DFT results

[MACE-MPA-0 (machine-learned potential)] Hg6S5Te in P3m1: E_form = -0.12 eV atom⁻¹
[GGA-PBEsol] Sr4MgHf3O10 in I-4m2: E_form = -3.05 eV atom⁻¹
[LAK] Sr2PdAu3Ge4 in I212121 (remark: doubtful: it includes the strain energy of another functional's geometry): E_form = -0.46 eV atom⁻¹
[GGA-PBE] Cs2Al2SO3 in R-3m: E_form = -2.19 eV atom⁻¹
[r2SCAN meta-GGA] Hf3VWC5 in R3m: E_form = -0.78 eV atom⁻¹
[GGA-PBE] MgZnO2 in Cm (remark: doubtful: it includes the strain energy of another functional's geometry): E_form = -2.02 eV atom⁻¹
[optB88-vdW] boron nitride (BN) in Fmm2: E_form = -1.61 eV atom⁻¹; vs experiment: BN (phase not stated): formation enthalpy -254.4 kJ/mol (298 K)
[GGA-PBE] YLuO3 in P3m1: E_form = -3.47 eV atom⁻¹
[GGA-PBEsol] MoTi3Ge4 in R3: E_form = -0.48 eV atom⁻¹
[DFT-LDA] ScVSe2Te2 in P-6m2 (remark: doubtful: it includes the strain energy of another functional's geometry): E_form = -0.72 eV atom⁻¹
[r2SCAN meta-GGA] ScSn2BiO6 in Amm2: E_form = -1.71 eV atom⁻¹
[MS2] Hf2N2O in P2/c (remark: doubtful: it includes the strain energy of another functional's geometry): E_form = -2.26 eV atom⁻¹
[PBE+D3(BJ)] TiSSe in P-3m1: E_form = -1.27 eV atom⁻¹
[GGA-PBEsol] MgCdGa4O8 in F-43m: E_form = -1.98 eV atom⁻¹
[GGA-PBEsol] Ta3W2C5 in I4/mmm (remark: doubtful: it includes the strain energy of another functional's geometry): E_form = -0.37 eV atom⁻¹
[DFT-LDA] ZrTiN2 in P4/mmm: E_form = -2.10 eV atom⁻¹
[GGA-PBEsol] TiTaAl6 in P4/mmm: E_form = -0.37 eV atom⁻¹
[DFT-LDA] Sc4GaN5 in R-3m (remark: doubtful: it includes the strain energy of another functional's geometry): E_form = -1.97 eV atom⁻¹
[PBE+D3] CuHgCl4 in P-4m2 (remark: doubtful: it includes the strain energy of another functional's geometry): E_form = -0.52 eV atom⁻¹
[GGA-PBEsol] zinc sulphide (ZnS) in P63/mmc (remark: doubtful: it includes the strain energy of another functional's geometry): E_form = -0.53 eV atom⁻¹; vs experiment: ZnS (zincblende, F-43m): formation enthalpy -1.068 eV/atom (298.15 K)
[PET-OMat-S (machine-learned potential)] ScInAlN3 in P3m1: E_form = -0.88 eV atom⁻¹
[r2SCAN meta-GGA] ZrCo6Ge3Si3 in P-6m2: E_form = -0.31 eV atom⁻¹
[MACE-MPA-0 (machine-learned potential)] Pb3GeS2Te2 in P4/mmm: E_form = -0.31 eV atom⁻¹
[GGA-PBE] W2GeSi3 in I41md (remark: doubtful: it includes the strain energy of another functional's geometry): E_form = -0.21 eV atom⁻¹
[GGA-PBE] GeSi11 in Cm (remark: doubtful: it includes the strain energy of another functional's geometry): E_form = 0.02 eV atom⁻¹
[r2SCAN+rVV10] La3In4Cl in I4/mcm (remark: doubtful: it includes the strain energy of another functional's geometry): E_form = -1.10 eV atom⁻¹
[PET-OMAD-S (machine-learned potential)] Ir6GeSi2 in P-6: E_form = -0.24 eV atom⁻¹
[r2SCAN meta-GGA] SnV3Ge4 in P-43m: E_form = 0.68 eV atom⁻¹
[GGA-PBE] Mn4ZnO8 in C2/m: E_form = -1.60 eV atom⁻¹
[GGA-PBEsol] In4Al2P3Sb3 in P3m1: E_form = -0.13 eV atom⁻¹
[vdW-DF2] γ-TiCu in P4/nmm (remark: doubtful: it includes the strain energy of another functional's geometry): E_form = -0.07 eV atom⁻¹; vs experiment: formation enthalpy -22.25 kJ/mol, or -0.1153 eV/atom (calorimetry)
[DFT-LDA] HgMg3S2Se2 in Pmm2 (remark: doubtful: it includes the strain energy of another functional's geometry): E_form = -1.08 eV atom⁻¹